Calculated properties

Calculations on Ba4Ru3O10 [Cmce] with rev-vdW-DF2 yield a formation energy from the elements of -2.12 eV/atom.

Calculations on bixbyite Lu2O3 with vdW-DF2 yield a rigidity modulus μ of the isotropic aggregate of 67.5 GPa, a Young's modulus of a randomly oriented polycrystal of 174 GPa, a polycrystalline Poisson's ratio ν of 0.292, an elastic constant C11 of 217 GPa, an elastic constant C12 of 101 GPa and an elastic constant C13 of 101 GPa. Measurements on Lu2O3 (Ia-3) find a shear modulus of 69.31 GPa (Mn2O3 type, polycrystal, 293 K, 96% dense, resonance), a Young's modulus of 180 GPa (cubic) and a Poisson's ratio of 0.3 (ceramic).

Calculations on hexagonal InN with RPBE yield a rigidity modulus μ of the isotropic aggregate of 52.6 GPa, a Young's modulus of a randomly oriented polycrystal of 136 GPa, a polycrystalline Poisson's ratio ν of 0.297, an elastic constant C11 of 189 GPa, an elastic constant C12 of 83.3 GPa and an elastic constant C13 of 67.4 GPa. When InN (P63mc) is measured, the C12 is 104 GPa (wurtzite, 300 K). When InN (P63mc) is measured, the C11 is 225 GPa (film, grazing-incidence inelastic x-ray scattering) and the C13 is 108 GPa (film, grazing-incidence inelastic x-ray scattering).

Calculations on ilmenite-type TiMnO3 with r2SCAN+D4 (remark: with HSE06's ε∞) yield a highest zone-center phonon frequency with LO-TO splitting of 774 cm⁻¹.

Calculations on hexagonal InGaO3 [P63/mmc] with PBE yield a calculated VBM–CBM gap of 1.33 eV. As measured, InGaO3 (β-Ga2O3 type, C2/m) has a band gap of 3.3 eV (approximate).

Calculations on chalcopyrite CdGeAs2 with HSE06+D3 yield a formation energy from the elements of -0.09 eV/atom. When it is measured, the formation enthalpy is -64.8 kJ/mol, or -0.168 eV/atom.

With PBE0, we obtain for MgAl2O4 spinel [Fd-3m] an incompressibility of 202 GPa. In experiments on it, the bulk modulus is 202 GPa (spinel).

Calculations on rock salt TiN with r2SCAN+rVV10 (remark: the same as its TO mode, since it is a metal in this method) yield a LO(Γ) frequency of 531 cm⁻¹.

With HSEsol, we obtain for Bi7O5F11 [C2] a calculated minimum vertical gap between the valence and conduction bands of 5.29 eV. Measurements on Bi7O5F11 (C2) find a band gap of 4.05 eV (UV-vis diffuse reflectance).

Calculations on MnCsBr3 [P6_3/mmc] with HSEsol yield a rigidity modulus μ of the isotropic aggregate of 5.57 GPa, a Young's modulus of a randomly oriented polycrystal of 14.9 GPa, a polycrystalline Poisson's ratio ν of 0.332, an elastic constant C11 of 27.2 GPa, an elastic constant C12 of 9.2 GPa and an elastic constant C13 of 5.1 GPa.

With rev-vdW-DF2, we obtain for ThSi2-type BaGe2 a formation energy from the elements of -0.57 eV/atom.

Calculations on spinel Fe2CdO4 [Fd-3m] with B3LYP yield a formation energy from the elements of -1.59 eV/atom. In experiments on Fe2CdO4 (Fd-3m), the formation enthalpy is -1069.8 kJ/mol.

Calculations on monoclinic GaTlSe2 with rev-vdW-DF2 (remark: it relaxed far from the starting structure) yield a cell volume per atom of 28.3 Å³ per atom. In experiments on it, the volume is 28.00 Å³/atom (diffraction).

With B3LYP, we obtain for PrPt2 [Fd-3m] a lattice parameter a of 7.907 Å. As measured, it has a = 7.709 Å.

With r2SCAN+rVV10, we obtain for β′-AlTiNi2 a net magnetization of 0.00 μB/atom.

With PBEsol, we obtain for spinel MoAg2O4 a cell volume per atom of 14.0 Å³ per atom. When MoAg2O4 (Fd-3m) is measured, the volume is 14.45 Å³/atom (298 K, diffraction).